Within WC, rock-salt InN [Fm-3m] is found to have a V/N of 13 A^3/atom. Measurements on InN (P63mc) find a volume of 15.39 Å³/atom (diffraction).
trigonal HfTi2C3 [P-3m1] was studied in MACE-MPA-0 (machine-learned potential), where its V/N equals 11 A^3/atom.
Within RPBE, BaCdSb2 [I4/mmm] (-4.5% biaxial strain in the (001) plane, other dimensions held) is found to have a strain-induced change in total energy of 44.08 meV atom⁻¹ and a direction-averaged in-plane stress σ_ip (positive for tension) of -5.200 GPa.
A 2D form of BiTeI was studied in MACE-MPA-0 (machine-learned potential) (remark: without LO-TO splitting), where its highest optical phonon frequency at Γ equals 154 1/cm.